Calculated properties

Calculations on ordered Mo$_{0.75}$W$_{0.25}$O$_{3}$ [Cm, No. 8] with evGW@r2SCAN yield a calculated smallest direct gap of 3.685 eV.
With HSE12s+SOC, we obtain for Ba$_{10}$N$_{4}$SeS$_{3}$ [P1, No. 1] a mean electron mass of 0.39 m_e.
Calculations on LiMnBi [P4/nmm] (on the lattice of LiMnSb) with PBEsol+DMFT yield a largest lasting moment of a d shell in the paramagnet of 3.727 μB and a largest instantaneous moment of a d shell of 3.833 μB.
Calculations on Hf$_{2}$Pt$_{2}$GaBi [Pmm2, No. 25] with PET-OMat-S (machine-learned potential) yield a volume of 21.4 Å³/atom.
With PET-OMat-S (machine-learned potential), we obtain for LaInSe$_{2}$ [Pm, No. 6] a bulk modulus of 54 GPa.
With rVV10, we obtain for VI$_{3}$ [C2/m, No. 12] a net moment of 0.50 μB/atom. In experiments on VI3 (R-3), the saturation moment per atom is 0.3 μB (magnetization).
Calculations on FrCs2Ag3Sb2 [R-3m] with GGA-PBEsol yield a bulk modulus of 18 GPa.
Calculations on ilmenite-type CuVO3 [R-3] with r2SCANh yield a calculated smallest direct gap of 1.292 eV.
Calculations on WPt$_{2}$Co [Cmcm, No. 63] with MACE-MPA-0 (machine-learned potential) (remark: without LO-TO splitting) yield a top optical phonon of 207 cm-1.
With rVV10, we obtain for C6Cl2N2S4 [P21/c] (at 6 GPa) (remark: doubtful) a hole mass (harmonic mean over directions) of 1.010 m_e.
Calculations on ZnCd$_{2}$Sn$_{3}$O$_{6}$ [P4mm, No. 99] (at 2 GPa) with PBE0 yield a calculated band gap of 1.66 eV.
With PET-OMAD-S (machine-learned potential), we obtain for La$_{2}$Pd$_{4}$GaAl$_{3}$ [P$\bar{4}$m2, No. 115] a volume of 19.2 Å³/atom.